Computed values

At the PBEsol level, Bi2SnAl2 in I4/mmm shows a mass per unit volume of 7.646 g cm⁻³, an average nearest-neighbour interatomic distance of 2.996 Å, an a of 3.921 Å, a unit-cell edge length c of 16.69 Å and a mean interatomic distance between aluminum and its 4 nearest neighbouring atoms of 2.773 Å. At the PBEsol level, NbB2 in R-3m shows a ΔHf of -0.7 eV per atom. As measured, NbB2 (P6/mmm) has a formation enthalpy of -60 kcal/mol (298 K). At the r2SCAN level, Pb2CdSe3 in Immm (remark: doubtful) shows a CBM effective mass of 0.17 mₑ. At the HSE06 level, hexagonal HfB2 shows a volume of 10 Å³ per atom. In the lab, HfB2 (P6/mmm) shows a volume of 9.90 Å³/atom (diffraction). At the r2SCAN level, BiRu in Pnma (remark: doubtful) shows a ΔHf of 0.3 eV per atom. According to MGGAC, Ag4CaBaGe4 in P4/nmm (2/2 superlattice) (remark: doubtful: the k-mesh, or the interpolation on it, may be too coarse) has an average DOS within approximately ±0.4 eV of the Fermi level of 0.319 states/eV per atom. At the SevenNet-l3i5 (machine-learned potential) level, BiSnIn4Au4 in P3m1 (1/1 superlattice) shows a volume of 26 Å³ per atom. According to PET-OMAD-S (machine-learned potential), WMoB in P4/mbm (1/1 superlattice) has a GH of 149.0 GPa, a Young's modulus (Voigt–Reuss–Hill average) of 382.4 GPa, a Poisson's ratio from the Hill-averaged bulk and shear moduli of 0.283, a polycrystalline longitudinal elastic wave velocity vl of 6.074 km s⁻¹, a vt (polycrystal) of 3.342 km s⁻¹ and an elastic Debye temperature θD of 483.7 K. According to r2SCAN, YBiIn2O6 in P-6m2 (2 + 2 superlattice) has a reciprocal of the direction-averaged inverse hole effective mass of 1.795 mₑ. At the PBEsol+DMFT level, XA-type CoFe2Si shows a largest long-lived d-shell local moment in the paramagnetic state of 2.432 μ_B and a largest instantaneous d-shell moment m_inst of 2.668 μ_B. At the PBEsol level, TiNiPt2Ga2 in Amm2 shows a ΔHf of -0.6 eV per atom. At the r2SCAN level, Ru2SiGe in P-3m1 (3 + 3 superlattice) shows a ΔHf of -0.4 eV per atom. According to r2SCAN, PtMnFe2 in P-6m2 has a ΔHf of 0.0 eV per atom. According to LDA+SOC, Al4Rh in I4/m (remark: doubtful: the average over energy may be far from the value at the Fermi level itself, and can even change the other way) has an average DOS within approximately ±0.4 eV of the Fermi level of 0.386 states/eV per atom. At the HSE06 level, YCaSeS in P4mm (4/4 superlattice) shows a volume of 23 Å³ per atom. At the PET-OMat-S (machine-learned potential) level, Fe2CoAl4 in I4/mmm shows a ΔHf of -0.4 eV per atom. At the BLYP level, GaAuCuLaGe in Imm2 (3/3 superlattice) (remark: doubtful: it includes the strain energy of another functional's geometry) shows a ΔHf of -0.4 eV per atom. According to LDA, Co2Ir4FeMn in Pmmm (1/1 superlattice) (remark: doubtful: it includes the strain energy of another functional's geometry) has a ΔHf of 0.0 eV per atom. At the r2SCAN level, RhMn3Ti4 in P4/mmm shows a volume of 13 Å³ per atom. At the TASK level, a two-dimensional (2D) nanosheet of NiO2 (two monolayers stacked with a 180° twist, oxygen above oxygen) shows an ionization potential of 8.5 eV. At the HSE06 level, InHf2Mg in P4/mmm shows a calculated band gap Eg of 0.0 eV. According to RPA@PBEsol, Cr2P in Fm-3m (remark: doubtful: it includes the strain energy of another functional's geometry) has a ΔHf of -0.1 eV per atom. At the PBEsol level, Zn5CdSe3S3 in R3 (2/2 superlattice) shows a volume of 22 Å³ per atom. At the PBEsol level, CuPrO3 in R-3c shows an average DOS within approximately ±0.4 eV of the Fermi level of 1.351 states/eV per atom, a spin polarization near the Fermi level of 74.41 % and a maximum local spin moment of 1.504 μ_B. According to RPA@r2SCAN, Pd2AlCd in Fm-3m has a ΔHf of -0.7 eV per atom. According to r2SCAN, Cd2HgMgSe4 in P2221 (2/2 superlattice) has a CBM effective mass of 0.10 mₑ. According to WC, FeLa2Ba in R3m has an average DOS within approximately ±0.4 eV of the Fermi level of 1.294 states/eV per atom. According to r2SCAN, HfTiIr2 in Pmma (4 + 4 superlattice) has a volume of 16 Å³ per atom. At the SG4 level, TlNb3 in Pm-3n shows a volume of 18 Å³ per atom. Experiment gives it a volume of 18.58 Å³/atom (diffraction). According to BEEF-vdW, Sn2Sr3Ba3O2 in R-3m (2/2 superlattice) has a ΔHf of -1.5 eV per atom. At the r2SCAN level, V6GaIr in F4132 (2 + 2 superlattice) shows an average DOS within approximately ±0.4 eV of the Fermi level of 0.978 states/eV per atom. According to LDA, NbWS4 in P-6m2 has an average DOS within approximately ±0.4 eV of the Fermi level of 0.381 states/eV per atom.